Simulation summary

Formula; Symmetry; System; Method; Remark; Result; observed
cubic NaAuSe; F-43m; -; DFT-r2SCAN; -; volume 22 Å³ per atom; -
cubic aluminum antimonide; -; uniaxially strained by -1% along [111]; DFT-HSE06; -; computed smallest direct gap 2.165 eV; unstrained AlSb (F-43m): smallest direct gap = 2.3 eV (300 K)
cubic MgZrIrAl; F-43m; keeping the MgZrIrIn lattice; SCAN; -; computed band gap 0.9 eV; -
MnFeNi4; Pmmm; -; AM05; -; "density of states within about 0.4 eV of the Fermi level 1.441 states/eV per atom; spin polarisation near the Fermi level -8.43 %; largest spin moment on one atom 2.844 μB"; -
KMgSb; P4/nmm; -; DFT (LDA); -; formation energy -0.6 eV per atom; -
monoclinic Mg2Sb2O7; C2/m; -; MACE-MPA-0 (machine-learned potential); -; lowest optical phonon at the zone centre (negative if imaginary) -43.86 cm⁻¹; -
rhombohedral Te3Se5O18; R3; -; DFT-r2SCAN; doubtful: it includes the strain energy of another functional's geometry; formation energy -0.7 eV per atom; -
hexagonal NiGa2Al6; P-62m; -; DFT-PBEsol; -; density of states within about 0.2 eV of the Fermi level 0.226 states/eV per atom; -
Ca3MgCu2; P4/mmm; +1% biaxial strain in the (100) plane, other dimensions held; DFT-PBEsol; -; "density of states within about 0.2 eV of the Fermi level 0.829 states/eV per atom; energy relative to the unstrained cell 1.239 meV/atom; mean in-plane stress, positive in tension 0.749 GPa"; -
LaYSc2Ge2O10; C2; -; rVV10; -; hole mass (harmonic mean over directions) 1.098 m_e; -
orthorhombic carbon diselenide (CSe2); Cmce; -; DFT (LDA); doubtful: it relaxed to a cell whose proportions differ from the given one's by over 8%; lowest optical phonon at the zone centre (negative if imaginary) 38.50 cm⁻¹; -
tetragonal TiPd5Zn; P4/mmm; -; TPSS; -; formation energy -0.4 eV per atom; -
orthorhombic Mg2GaSi; Amm2; -2.25% [100] uniaxial strain, lateral dimensions fixed; DFT-PBEsol; -; "density of states within about 0.2 eV of the Fermi level 0.225 states/eV per atom; mean Fermi velocity 8.303 10⁵ m/s; energy relative to the unstrained cell 4.102 meV/atom; uniaxial stress, positive in tension -3.198 GPa"; -
monoclinic Pb2ZnSn3Se6; C2/m; keeping the Pb2CdSn3Se6 lattice; DFT-HSE06; -; computed smallest direct gap 0.951 eV; -
trigonal Ti3C2N; P-3m1; uniaxially strained by +1.6% along [1-100]; DFT-r2SCAN; -; volume 10 Å³ per atom; -
ZrSSe; P3m1; +1% biaxial strain in the (0001) plane; vdW-DF; -; computed smallest direct gap 1.288 eV; -
rhombohedral SrHfF6; R-3m; -; DFT (LDA); -; volume 13 Å³ per atom; SrHfF6 (P21/c): volume = 15.94 Å³/atom (293 K, diffraction)
tetragonal ordered PbSe0.8Te0.2; I4/mmm; -; DFT-HSE06; -; formation energy -0.6 eV per atom; -
zinc-blende cadmium telluride; -; -; DD-r²SCANH; -; computed smallest direct gap 1.640 eV; band gap = 1.56 eV (bulk)
tetragonal ordered Ta2Mo0.5W2.5; P4/mmm; -; DFT-r2SCAN; without LO-TO splitting; highest zone-center phonon frequency 256 cm⁻¹; -
SrGe2S3; P-3m1; -; DFT (LDA); -; lowest optical phonon at the zone centre (negative if imaginary) -34.75 cm⁻¹; -
monoclinic ordered Cs2CaTe1.5S0.5; Cm; under +3% shear between [001] and [010]; DFT-PBEsol; -; "energy relative to the unstrained cell 0.163 meV/atom; shear stress 0.092 GPa"; -
L12 Ni3Ge; Pm-3m; (111) in-plane biaxial strain of -3%; DFT-HSE06; -; lowest optical phonon at the zone centre (negative if imaginary) 149.8 cm⁻¹; -
tetragonal Nb2Mn; I4/mmm; -; PET-OMat-S (machine-learned potential); -; "shear modulus (Hill average) 62.17 GPa; Young's modulus (Hill average) 167.6 GPa; elastic constant C11 296.5 GPa; elastic constant C12 114.2 GPa; elastic constant C13 140.8 GPa; elastic constant C33 264.3 GPa"; -
tetragonal PtCu3Al4; P4/mmm; -; DFT-r2SCAN; -; "density 7.656 g/cm³; mean distance to the nearest neighbour 2.584 Å; lattice constant a 3.080 Å; lattice constant c 11.28 Å; mean distance from the Pt site to its 14 nearest neighbours 2.795 Å"; -
VAu2; Immm; -; DFT (LDA); not the ground state; net magnetic moment 0.5 μB per atom; -
monoclinic Al3GaSiO8; Cm; -; DFT-PBEsol; -; static dielectric constant 9; -
rhombohedral Ga7As4Sb3; R3m; at 8 GPa; HISS; -; computed band gap 1.0 eV; -
monoclinic Mg2S3O; P2_1; -; BLYP; -; volume 17 Å³ per atom; -
cubic Ti3SiC; Pm-3m; -; PET-OMat-S (machine-learned potential); without LO-TO splitting; highest zone-center phonon frequency 701 cm⁻¹; -
In4BiSb3S12; Pm; -; r²SCAN+D3(BJ)-ATM; -; mean electron effective mass 0.44 electron masses; -
trigonal Al2NP; P3m1; -; HSEsol; -; computed band gap 0.3 eV; -